AM05 run on CY2 (space group Cmcm) (remark: doubtful: it includes the strain energy of another functional's geometry) finished: ΔH_f = -0.23 eV atom⁻¹
r²SCAN run on AgAl4 (space group P-6m2) finished: phonon-limited basal-plane resistivity at 300 K = 5.922 uOhm cm, c-axis resistivity due to electron-phonon scattering at 300 K = 10.74 uOhm cm, electron-phonon coupling parameter = 0.428, mean free path l_e of conduction electrons at 300 K = 13.99 nm
PBEsol+DMFT run on Fe3Ta2V (space group R-3m) finished: largest local d moment surviving at long times in the paramagnet = 0.656 Bohr magnetons, highest instantaneous on-site magnetic moment of the d electrons = 1.911 Bohr magnetons, quasiparticle mass renormalisation = 1.546
r²SCAN run on Sc2SnTe (space group R3m) finished: ΔH_f = -0.94 eV atom⁻¹
r²SCAN+D3(BJ) run on O6Sc3Y (space group R-3) finished: direction-averaged optical dielectric constant = 4.183, long-wavelength index of refraction (isotropic average) = 2.045, birefringence Δn (n_e − n_o) = 0.018
r²SCAN run on VNi2Sn (space group Fm-3m), on the lattice of NbNi2Sn (remark: without LO-TO splitting) finished: highest-frequency Γ mode without LO–TO splitting = 188 cm^-1
r²SCAN run on CoGe2 (space group Cmce), -0.75% (001) biaxial strain finished: volume = 14.0 Å³ per atom
ωB97X run on SrOBr (space group C2/m) finished: theoretical min. direct gap = 10.18 eV
WC run on RuS2 (space group Pnnm) finished: volume = 15.1 Å³ per atom; vs measured: RuS2 (Pa-3): volume = 14.72 Å³/atom (diffraction)
r²SCAN run on Br2Cl2Cs2Pt (space group Pmm2), -1% (001) biaxial strain finished: a-axis lattice constant = 4.792 angstrom, unit-cell parameter b = 7.519 angstrom, cell parameter along the c axis = 7.640 angstrom, ρ_calc = 4.173 g/cc, avg. NN distance r_NN = 2.708 angstrom, shortest Cs–neighbor distance in the first coordination shell = 3.534 angstrom
BLYP run on Cu6MoTi (space group P4/mmm) finished: DOS within ~0.2 eV of E_F = 0.560 states/eV per atom
LDA run on OSn6 (space group P-31m) finished: lowest Γ-point phonon frequency excluding acoustic modes (imaginary reported as negative) = -157.3 cm^-1